DFT results

| Formula | Space group | System | Functional | Remark | Result | experimental value |
|---|---|---|---|---|---|---|
| rock-salt magnesium selenide | Fm-3m | -1.5% [111] uniaxial strain | r2SCAN meta-GGA | without LO-TO splitting | highest-frequency Γ mode without LO–TO splitting 188 cm-1 | - |
| In2CoNiSb2 | R3m | +0.5% (10-10) biaxial strain | r2SCAN meta-GGA | - | theoretical band gap Eg 0.00 eV | - |
| MgZn2Te3 | Cmc2_1 | - | MACE-MPA-0 (machine-learned potential) | - | E_f -0.63 eV atom⁻¹ | - |
| Sr6Te4SSe | C2/m | - | DFT (PBEsol) | - | orientationally averaged effective hole mass (harmonic average) 0.363 mₑ; GH 24.41 GPa; isotropic Young's modulus in the Voigt–Reuss–Hill (VRH) scheme 60.61 GPa; ω_max(Γ) of the simulation cell 179.0 cm-1; mixing energy relative to Sr6S5Se and Sr6Te5Se in the C2/m structure 22.36 meV per atom; Hill-averaged Poisson ratio 0.241 | - |
| InGaSSe2 | Cc | - | r2SCAN meta-GGA | - | a-axis lattice constant 6.908 Å; lattice constant b 11.85 Å; lattice constant c 6.891 Å; calculated density 4.687 g/cm^3; mean nearest-neighbour distance 2.345 Å; conventional unit cell angle β 109.8 ° | - |
| Mo3Mn3Ir3Si2Ge | Imm2 | - | r2SCAN+rVV10 | doubtful | volume 13.5 Å3/atom | - |
| W5Mo4 | I4/mmm | -2% (100) biaxial strain | PET-OMAD-S (machine-learned potential) | - | total energy per atom referenced to zero strain 18.16 meV per atom; average of the two in-plane principal stresses (tension taken as positive) -9.641 GPa | - |
| CaLi2 | Fd-3m | on the lattice of CaAl2 | r2SCAN meta-GGA | - | mean density of states in a window of roughly ±0.2 eV centred on EF 0.740 states/eV per atom; Drude plasma energy ħω_p averaged over directions 4.971 eV; (ρλ)_avg over directions 10.84 10⁻¹⁶ Ω m² | - |
| VNi3 | Fmmm | - | r2SCAN meta-GGA | - | volume 10.9 Å3/atom | VNi3 (I4/mmm): volume = 11.14 Å³/atom (diffraction) |
| Mg2Cu3Ge | R-3m | - | DFT (PBEsol) | - | incompressibility 102 GPa | - |
| zinc-blende gallium antimonide | F-43m | - | DFT (PBEsol) | - | incompressibility 52 GPa | bulk modulus = 56 GPa (polycrystal, 298 K) |
| GaBP2 | R3m | - | r2SCAN+D3(BJ) | - | orientationally averaged effective hole mass (harmonic average) 0.260 mₑ | - |
| SnS2 | Pnnm | - | DFT (PBEsol) | - | volume 24.1 Å3/atom | - |
| CaIr2SiGe | I4mm | - | HSE06 hybrid DFT | - | incompressibility 142 GPa | - |
| ordered Mg1.5Hg0.5MnSe3 | P3m1 | - | PBEsol+DMFT | not the ground state | maximum long-time d-shell magnetic moment in the paramagnetic phase 4.834 μB; maximum equal-time d-shell moment 4.851 μB | - |
| ScLuTe3 | Cmc2_1 | - | SOGGA11 | doubtful | me* 0.57 mₑ | - |